Computed values

- In2GaAlO6 (indium gallium aluminum oxide) (R3), under 7.5 GPa: PBE volume 10.5 Å³ per atom
- Hg3S2Se (I-4m2): PBE+D3(BJ) (remark: without LO-TO splitting) highest zone-center phonon frequency 255 cm⁻¹
- wurtzite InP (P6_3mc): HSE03 theoretical smallest direct gap 1.106 eV [expt.: InP (P63mc): band gap 1.42 eV (nanostructure, 300 K, photoluminescence)]
- w-BN (P6_3mc), +1.5% [0001] uniaxial strain: LDA mean electron effective mass 0.41 electron masses
- FeNbTe4 (iron niobium telluride) (Pm): RPBE density of states within about 0.4 eV of the Fermi level 0.678 states/eV per atom
- SrCaVO4 (strontium calcium vanadium oxide) (I4mm), +1.5% shear, axes [110] and [001]: CHGNet 0.3.0 (machine-learned potential) energy relative to the unstrained cell 0.382 meV/atom, shear stress 0.654 GPa
- Sc2Ge2S5 (P-3m1): rVV10 density 3.409 g/cm³, mean distance to the nearest neighbour 2.629 Å, lattice constant a 3.810 Å, lattice constant c 15.32 Å, mean distance from the S site to its first shell of neighbours 2.689 Å
- TiCo6Ge3Si3 (P6mm): PBE (remark: doubtful: it includes the strain energy of another functional's geometry) formation energy -0.37 eV per atom
- LaFeO3 (lanthanum iron oxide) (R-3c): MACE-MPA-0 (machine-learned potential) energy relative to the Pm-3m structure -90.30 meV/atom
- half-Heusler LiZnP, +0.75% [110] uniaxial strain: WC hole mass (harmonic mean over directions) 0.217 m_e
- Ba2ZrHfO6 (barium zirconium hafnium oxide) (P4/mmm): PBE volume 15.0 Å³ per atom
- Au3PS3 (R3c): PET-OMat-S (machine-learned potential) bulk modulus 31 GPa
- Mn3SnN (manganese tin nitride) (R-3m): PBEsol density of states within about 0.4 eV of the Fermi level 0.682 states/eV per atom, largest spin moment on one atom 2.692 μB [expt.: Mn3SnN (Pm-3m): ordered moment 2.5 μB (powder, for Mn, 250 K, neutron diffraction)]
- AgPd2Sn (F-43m), on the lattice of AgCu2Sn: PBE density of states within about 0.2 eV of the Fermi level 0.385 states/eV per atom, mean Fermi velocity 9.438 10⁵ m/s
- InBNP (P3m1): SCAN theoretical band gap 0.00 eV
- Al2NP (P3m1): PBE elastic constant C44 51.84 GPa, Poisson's ratio (Hill average) 0.278, Vickers hardness (empirical estimate) 8.765 GPa, longitudinal speed of sound in a polycrystal 8.370 km/s, transverse speed of sound in a polycrystal 4.645 km/s, elastic Debye temperature 620.9 K
- Cd4SSeTe2 (P3m1), +2% uniaxial strain along [0001], other dimensions held: revPBE theoretical band gap 0.20 eV
- Ga3AlN4 (gallium aluminum nitride) (P3m1), under 20 GPa: PET-MAD-S 1.6 (machine-learned potential) volume 10.2 Å³ per atom
- hcp Ru (P63/mmc): GFN1-xTB (tight binding) (remark: without LO-TO splitting) highest zone-center phonon frequency 199 cm⁻¹
- zinc-blende GaSb (F-43m), +1.6% biaxial strain in the (110) plane: revPBE energy relative to the unstrained cell 3.834 meV/atom
- D022-TiGa3, +0.8% isotropic strain within the (100) plane: PET-OMat-S (machine-learned potential) volume 16.1 Å³ per atom [expt.: unstrained TiGa3 (I4/mmm): volume 15.67 Å³/atom (diffraction)]
- intermetallic WFe (Cmmm): PBEsol volume 13.4 Å³ per atom
- ScGaO3 (scandium gallium oxide) (P6_3/mmc), -2% [0001] uniaxial strain: MACE-MPA-0 (machine-learned potential) volume 11.3 Å³ per atom
- intermetallic AuPd4 (R-3m): EAM (force field) volume 15.2 Å³ per atom
- WMoS2Se2 (P3m1): r2SCAN theoretical smallest direct gap 1.535 eV [expt.: WMoS2Se2 (alloy, P63/mmc): optical gap 1.74 eV (nanostructure, UV-Vis absorbance)]
- TiAl3-type VPt3, -2% [110] uniaxial strain: PBEsol net magnetic moment 0.13 μB per atom [expt.: unstrained VPt3 (I4/mmm): saturation moment per atom 0.025 μB (4.2 K, high-field magnetization to 150 kOe)]
- GeTi2O6 (C222): PBE (remark: doubtful) mean electron effective mass 1.58 electron masses
- In3GaAl2N6 (indium gallium aluminum nitride) (P3m1), +0.8% [11-20] uniaxial strain: PBE lattice constant a 3.363 Å, lattice constant c 16.49 Å, density 5.648 g/cm³, mean distance to the nearest neighbour 1.997 Å, shortest distance from Ga to its first shell of neighbours 1.951 Å, longest distance from Ga to its first shell of neighbours 2.039 Å
- HfVSe4 (hafnium vanadium selenide) (Cmmm), +2% [100] uniaxial strain: PET-OMat-S (machine-learned potential) energy relative to the unstrained cell 3.284 meV/atom, uniaxial stress, positive in tension 2.187 GPa
- FeCoMnNi (Pmmm), -1% uniaxial strain along [100]: revTPSS density of states within about 0.2 eV of the Fermi level 1.218 states/eV per atom, mean Fermi velocity 2.804 10⁵ m/s, spin polarisation near the Fermi level 29.66 %, largest spin moment on one atom 1.836 μB
- TiC3O8 (C2/m): HSE06 (remark: doubtful: the step to a band edge, which was taken from another method's bands, may not hold here) theoretical smallest direct gap 0.837 eV
- Hf4SeS3Te4, two-dimensional (2D) nanosheet: PBE density of states within about 0.2 eV of the Fermi level 0.183 states/eV per atom